crystal & space group & functional & remark & result & lab value \\
\hline
SbSc$_2$ & No. 129 & r2SCAN meta-GGA & the magnetic order is undecided & largest atomic magnetic moment 0.32 μ_B; magnetization 0.07 T; absolute DOS spin polarization at E$_F$ 11 %; FM stabilisation energy against the most favourable competing order 2 meV per magnetic atom & - \\
Na$_6$SbSn & No. 156 & r2SCAN meta-GGA & the magnetic order is undecided & largest atomic magnetic moment 0.11 μ_B; magnetization 0.01 T; absolute DOS spin polarization at E$_F$ 8 % & - \\
COTi$_3$ & No. 156 & r2SCAN meta-GGA & - & largest atomic magnetic moment 0.54 μ_B; magnetization 0.00 T; absolute DOS spin polarization at E$_F$ 0.0 %; FM stabilisation energy against the most favourable competing order -11.7 meV per magnetic atom & - \\
INi$_2$Y$_2$ & No. 63 & r2SCAN+rVV10 & the magnetic order is undecided & largest atomic magnetic moment 0.12 μ_B; magnetization 0.00 T; absolute DOS spin polarization at E$_F$ 0.0 %; FM stabilisation energy against the most favourable competing order 0.0 meV per magnetic atom & - \\
Ba2P & Pnma & r2SCAN meta-GGA & - & largest atomic magnetic moment 0.16 μ_B; magnetization 0.10 T; absolute DOS spin polarization at E$_F$ 45 %; FM stabilisation energy against the most favourable competing order 45 meV per magnetic atom & - \\
LiO$_2$V & No. 141 & r2SCAN+U & - & largest atomic magnetic moment 1.47 μ_B; magnetization 0.00 T; FM stabilisation energy against the most favourable competing order -42 meV per magnetic atom & - \\
AsBa$_6$Rh$_2$ & No. 162 & r2SCAN meta-GGA & - & largest atomic magnetic moment 0.05 μ_B; magnetization 0.03 T; absolute DOS spin polarization at E$_F$ 4 % & - \\
LiTi2MoIn2 & P4/mmm & r2SCAN meta-GGA & the magnetic order is undecided & largest atomic magnetic moment 0.18 μ_B; magnetization 0.03 T; absolute DOS spin polarization at E$_F$ 13 %; FM stabilisation energy against the most favourable competing order 1 meV per magnetic atom & - \\
Ca$_3$N$_4$Zr & No. 139 & r2SCAN+rVV10 & - & largest atomic magnetic moment 0.51 μ_B; magnetization 0.21 T; absolute DOS spin polarization at E$_F$ 97 %; FM stabilisation energy against the most favourable competing order 18 meV per magnetic atom & - \\
Hg$_2$S$_3$SeTa$_2$ & No. 7 & r2SCAN+rVV10 & the magnetic order is undecided & largest atomic magnetic moment 0.09 μ_B; magnetization 0.02 T; absolute DOS spin polarization at E$_F$ 16 %; FM stabilisation energy against the most favourable competing order 0.0 meV per magnetic atom & - \\
Ca$_2$F$_2$MnSb$_2$Zn & No. 115 & r2SCAN meta-GGA & - & largest atomic magnetic moment 4.00 μ_B; magnetization 0.00 T; FM stabilisation energy against the most favourable competing order -221 meV per magnetic atom & - \\
CdGaY & No. 187 & r2SCAN meta-GGA & the magnetic order is undecided & largest atomic magnetic moment 0.06 μ_B; magnetization 0.02 T; absolute DOS spin polarization at E$_F$ 10 %; FM stabilisation energy against the most favourable competing order 1 meV per magnetic atom & - \\
Li$_6$RbTe & No. 123 & r2SCAN+rVV10 & - & largest atomic magnetic moment 0.08 μ_B; magnetization 0.04 T; absolute DOS spin polarization at E$_F$ 1 %; FM stabilisation energy against the most favourable competing order 14 meV per magnetic atom & - \\
cobalt thiophosphate (CoPS$_3$) & No. 12 & r2SCAN meta-GGA & - & largest atomic magnetic moment 2.45 μ_B; magnetization 0.00 T & ordered moment = 3.4 μB (monoclinic layered van der Waals, for Co, neutron diffraction) \\
FeLiP & No. 129 & r2SCAN meta-GGA & - & largest atomic magnetic moment 2.37 μ_B; magnetization 0.00 T; absolute DOS spin polarization at E$_F$ 0.0 %; FM stabilisation energy against the most favourable competing order -168 meV per magnetic atom & - \\
TcOsAl2 & Fm-3m & r2SCAN meta-GGA & - & largest atomic magnetic moment 0.58 μ_B; magnetization 0.00 T; absolute DOS spin polarization at E$_F$ 0.0 %; FM stabilisation energy against the most favourable competing order -7 meV per magnetic atom & - \\
CN$_2$O$_2$Yb$_2$ & No. 164 & r2SCAN meta-GGA & the magnetic order is undecided & largest atomic magnetic moment 0.93 μ_B; magnetization 0.25 T; FM stabilisation energy against the most favourable competing order 0.0 meV per magnetic atom & - \\
iron germanium telluride (Fe$_3$GeTe$_2$) & No. 194 & DFT (PBE) & - & largest atomic magnetic moment 2.45 μ_B; magnetization 0.60 T; absolute DOS spin polarization at E$_F$ 30 %; FM stabilisation energy against the most favourable competing order 1 meV per magnetic atom & ordered moment = 1.625 μB (for Fe, saturation moment per Fe at 0 K), saturation moment per atom = 0.7391 μB (2 K, vibrating-sample magnetometry) \\
Co2ZnSi & Fm-3m & r2SCAN meta-GGA & - & largest atomic magnetic moment 0.63 μ_B; magnetization 0.00 T; absolute DOS spin polarization at E$_F$ 0.0 %; FM stabilisation energy against the most favourable competing order -30 meV per magnetic atom & - \\
H$_2$NiTa$_2$ & No. 82 & r2SCAN meta-GGA & the magnetic order is undecided & largest atomic magnetic moment 0.34 μ_B; magnetization 0.12 T; absolute DOS spin polarization at E$_F$ 3 %; FM stabilisation energy against the most favourable competing order 0.0 meV per magnetic atom & - \\
chromium thiochloride (CrSCl) & No. 59 & r2SCAN+rVV10 & the magnetic order is undecided & largest atomic magnetic moment 2.76 μ_B; magnetization 0.58 T; FM stabilisation energy against the most favourable competing order 0.0 meV per magnetic atom & - \\
CoZr$_2$ & No. 140 & r2SCAN meta-GGA & - & largest atomic magnetic moment 0.87 μ_B; magnetization 0.00 T; absolute DOS spin polarization at E$_F$ 0.0 %; FM stabilisation energy against the most favourable competing order -20 meV per magnetic atom & - \\
IrN$_2$Zr$_2$ & No. 139 & r2SCAN meta-GGA & the magnetic order is undecided & largest atomic magnetic moment 0.12 μ_B; magnetization 0.03 T; absolute DOS spin polarization at E$_F$ 22 %; FM stabilisation energy against the most favourable competing order 2 meV per magnetic atom & - \\
Lu4AgC2I & P-6m2 & r2SCAN+rVV10 & - & largest atomic magnetic moment 0.07 μ_B; magnetization 0.07 T; absolute DOS spin polarization at E$_F$ 19 % & - \\
titanium sesquioxide (Ti$_2$O$_3$) & No. 60 & r2SCAN meta-GGA & - & largest atomic magnetic moment 0.65 μ_B; magnetization 0.45 T; absolute DOS spin polarization at E$_F$ 59 %; FM stabilisation energy against the most favourable competing order 8 meV per magnetic atom & - \\
Li$_2$NiO$_4$U & No. 44 & r2SCAN+U & - & largest atomic magnetic moment 1.29 μ_B; magnetization 0.00 T; FM stabilisation energy against the most favourable competing order -27 meV per magnetic atom & - \\
In3Cr5O12 & I213 & r2SCAN+U & - & largest atomic magnetic moment 2.49 μ_B; magnetization 0.79 T; FM stabilisation energy against the most favourable competing order 19 meV per magnetic atom & - \\
CSnV$_2$ MAX phase & No. 194 & r2SCAN meta-GGA & the magnetic order is undecided & largest atomic magnetic moment 0.29 μ_B; magnetization 0.00 T; absolute DOS spin polarization at E$_F$ 0.0 %; FM stabilisation energy against the most favourable competing order -1 meV per magnetic atom & - \\
Ruddlesden-Popper Al$_2$Gd$_2$O$_7$Sr & - & r2SCAN meta-GGA & - & largest atomic magnetic moment 6.85 μ_B; magnetization 0.00 T; FM stabilisation energy against the most favourable competing order -2 meV per magnetic atom & - \\
Y5In3 & I4/mcm & r2SCAN meta-GGA & - & largest atomic magnetic moment 0.13 μ_B; magnetization 0.06 T; absolute DOS spin polarization at E$_F$ 53 %; FM stabilisation energy against the most favourable competing order 5 meV per magnetic atom & - \\
B$_3$FeNb & No. 63 & DFT (PBEsol) & - & largest atomic magnetic moment 0.71 μ_B; magnetization 0.00 T; absolute DOS spin polarization at E$_F$ 0.0 %; FM stabilisation energy against the most favourable competing order -5 meV per magnetic atom & - \\
Fe$_3$GaH & No. 221 & DFT (PBE) & - & largest atomic magnetic moment 1.93 μ_B; magnetization 1.45 T; absolute DOS spin polarization at E$_F$ 79 %; FM stabilisation energy against the most favourable competing order 132 meV per magnetic atom & - \\